Simulation summary

trigonal Sn3S2Se4 [P3m1, no. 156], neutral V_S center (site 1 of 2), 36-atom host supercell, chemical potentials taken from the elemental phases
functional: PBE+D3(BJ)
remark: doubtful
formation energy: 1.57 eV

hexagonal Ti3Ag intermetallic [P6_3/mmc, no. 194], (0001) slab, thickness t = 7.2 Å
functional: GGA-PBEsol
density of states N(E) averaged over approximately EF ± 0.2 eV: 1.851 states/eV per atom

cubic Sn3Si5 (tin silicide) [P-43m, no. 215]
functional: PET-OMAD-S (machine-learned potential)
G_VRH: 30.99 GPa
Young's modulus E in the Hill approximation: 80.04 GPa
maximum phonon frequency at Γ (simulation cell): 418.1 cm^-1
enthalpy of mixing ΔH_mix with respect to pure Fd-3m silicon and Fd-3m tin: 132.1 meV per atom

Cs3Mg3Br5Cl4 [P-1]
functional: SevenNet-0 (machine-learned potential)
ΔHf: -1.88 eV per atom

BaSrHf2O6 [Fm-3m]
functional: GGA-PBE
θD from elastic constants: 488.3 K

rhombohedral Ga2Al3As5 (gallium aluminum arsenide) [R3m, no. 160]
functional: GGA-PBE
ΔHf: -0.43 eV per atom

trigonal Ti3VAl2C2 (titanium vanadium aluminum carbide) [P3m1, no. 156], N_C center (next to 3 Ti and 3 V), with 25% nitrogen
functional: SCAN
density of states N(E) averaged over approximately EF ± 0.4 eV: 0.438 states/eV per atom

cubic tantalum (Ta) [Im-3m, no. 229], neutral O_i center, 32-atom simulation cell
functional: vdW-DF-cx
density of states N(E) averaged over approximately EF ± 0.4 eV: 1.133 states/eV per atom

orthorhombic Ge3Sn [Pmn2_1, no. 31]
functional: PET-MAD-S 1.6 (machine-learned potential)
ΔHf: 0.04 eV per atom

NbSnSeS3 [Pm]
functional: rVV10
remark: doubtful: it includes the strain energy of another functional's geometry
ΔHf: -0.68 eV per atom

SrCaTe2 [P4/mmm], (110) surface, 12.9 Å film
functional: LDA
VBM depth below vacuum: 4.80 eV

RbBe2BO3F2 [R32], neutral B vacancy, 36-atom cell
functional: GGA-PBE
net spin magnetic moment per cell: 2.999 μB
largest on-site spin moment: 0.708 μB

cubic MgZn3Se4 (magnesium zinc selenide) [Pm-3m, no. 221]
functional: PET-OMat-S (machine-learned potential)
G_VRH: 36.87 GPa
Young's modulus E in the Hill approximation: 94.56 GPa
maximum phonon frequency at Γ (simulation cell): 221.2 cm^-1
Poisson's ratio νH in the Hill approximation: 0.282
longitudinal wave speed cL in a polycrystal: 4.651 km/s
isotropic aggregate VS: 2.561 km/s

Li2PdO2 [Immm], (010) surface, 3.8 Å film
functional: MACE-MPA-0+D3(BJ) (machine-learned potential)
surface formation energy: 1.11 J/m²

GaInPSb [R3m], (11-20) surface, 6.4 Å film
functional: GGA-PBE
E_vac − E_CBM: 4.55 eV

rhombohedral Cd2Zn3S5 (cadmium zinc sulfide) [R3m, no. 160]
functional: GGA-PBEsol
ΔHf: -0.72 eV per atom

trigonal silver indium sulfide (AgInS2) [P3m1, no. 156], (11-20) slab, thickness t = 4.1 Å
functional: LDA
E_vac − E_CBM: 4.17 eV

monoclinic Sc3AlN4 (scandium aluminum nitride) [C2/m, no. 12], (010) slab, thickness t = 6.2 Å
functional: HSEsol
E_vac − E_CBM: 1.97 eV

(11-20)-oriented AlB2-type yttrium diboride surface, thickness t = 8.2 Å
functional: GGA-PBE
remark: doubtful: it includes the strain energy of another functional's geometry
surface formation energy: 2.03 J/m²

CaSn3Se2S2 [P4/mmm]
functional: GGA-PBEsol
volume per atom: 24.8 Å3/atom

hexagonal boron phosphide (BP) [P-6m2, no. 187]
functional: LDA
volume per atom: 15.5 Å3/atom
expt.: BP (F-43m): volume = 11.77 Å³/atom (diffraction)

(10-10)-oriented w-boron nitride surface [P6_3mc, no. 186], thickness t = 4.4 Å
functional: non-SCC DFTB+LJ (tight binding)
surface formation energy: -1.21 J/m²

alpha-ThSi2-type LaSi2 [I41/amd], (100) surface, 10.7 Å film
functional: GGA-PBEsol
work function φ: 3.51 eV

hexagonal In2SeS [P6_3mc, no. 186]
functional: PET-OMat-S+D3(BJ) (machine-learned potential)
single-crystal elastic constant C44: 10.15 GPa